First-principles data

Calculations on a sheet of PbSe (Cmcm) (2 layers) with rev-vdW-DF2 yield an EA of 3.56 eV. Measurements on PbSe (Fm-3m) find an electron affinity of 4.2 eV. With HSE06, we obtain for a 2D form of ordered NiGaS₂Br₁.₅Cl₀.₅ (remark: doubtful: a missing or small moment may come from starting with too little spin, or none) a largest on-site spin moment of 0.000 μB. Calculations on a (001)-oriented surface of alpha-cristobalite SiO₂ (P4₃2₁2) (d_slab = 5.2 Å) with LDA yield a calculated Eg (direct) of 3.384 eV. Experiment gives bulk SiO2 (P42/mnm) an optical gap of 8.75 eV (single crystal, 290 K, optical absorption threshold). With PBEsol, we obtain for Cd replacing Ag (Cd_Ag) (site 8 of 9) in tetragonal Mg₃Ag₁₃ (P4mm) (1 out of 26) (remark: doubtful) an electronic DOS in a window of about ±0.4 eV centered on the Fermi energy of 0.236 states/eV per atom. Calculations on the neutral As self-interstitial (Asᵢ) in tetragonal BaTi₂As₂O (P4/mmm) (24-atom supercell, referenced to the pure elements) with PBEsol (remark: doubtful: it includes the strain energy of another functional's geometry) yield an E_f of 1.18 eV. Calculations on a neutral Pd-on-Pt antisite in PdPtTe2 (R3m) (28-atom cell) with rev-vdW-DF2 yield an electronic DOS in a window of about ±0.4 eV centered on the Fermi energy of 0.493 states/eV per atom. With PET-OMAD-S (machine-learned potential), we obtain for the neutral Ge vacancy (V_Ge) (next to 4 Si) in triclinic ordered Sn₀.₂₅Si₁.₂₅Ge₀.₅C (P1) (24-atom supercell, referenced to the pure elements) an E_f of 0.52 eV. With PBEsol, we obtain for a 2D form of ordered GaSe₀.₆₂₅Te₀.₃₇₅ a hole effective mass (harmonic mean over directions) of 0.219 m0. With MS2, we obtain for Ga substituting for Pt (site 2 of 3) in WMoPt3Al7 (P312) (16.7% Ga) an electronic DOS in a window of about ±0.4 eV centered on the Fermi energy of 0.472 states/eV per atom. Calculations on P replacing Se (P_Se) in CdI2-type HfSe₂ (25% P-doped) with PBE+D3(BJ) yield a length of lattice vector a of 3.671 Å, a lattice constant c of 5.862 Å, an average distance from the dopant site to its 3 nearest neighbors of 2.575 Å and a relative change in mean atomic volume of -6.189 %. With r2SCAN, we obtain for the neutral Al vacancy (V_Al) in orthorhombic GaAlNP (Pmm2) (32-atom supercell) (remark: doubtful) an electronic DOS in a window of about ±0.4 eV centered on the Fermi energy of 0.140 states/eV per atom. Calculations on a (001)-oriented surface of monoclinic InGaS₃ (C2/m) (d_slab = 7.0 Å) with r2SCAN (remark: doubtful: a label or description may not fit the structure that was computed) yield a calculated VBM–CBM gap of 1.93 eV. In the lab, bulk InGaS3 (P61) shows a band gap of 2.73 eV (imaging spectroscopic ellipsometry). With RPBE, we obtain for the neutral F vacancy (V_F) (site 2 of 3) in orthorhombic ordered Mg₀.₇₅Zn₀.₂₅F₂ (Immm) (36-atom supercell, referenced to the pure elements) (remark: doubtful: it includes the strain energy of another functional's geometry) an E_f of 5.62 eV. Calculations on orthorhombic TiCoSi₄ (Amm2) with LDA yield an electronic DOS in a window of about ±0.2 eV centered on the Fermi energy of 0.562 states/eV per atom. With PBEsol, we obtain for a (001)-oriented surface of tetragonal Hf₂Au (I4/mmm) (d_slab = 17.3 Å) a γ_surf of 2.90 J m⁻². Calculations on chalcopyrite AgInSe2 (I-42d) with HSEsol yield a calculated VBM–CBM gap of 0.80 eV. Experimentally, it has a band gap of 1.24 eV (chalcopyrite).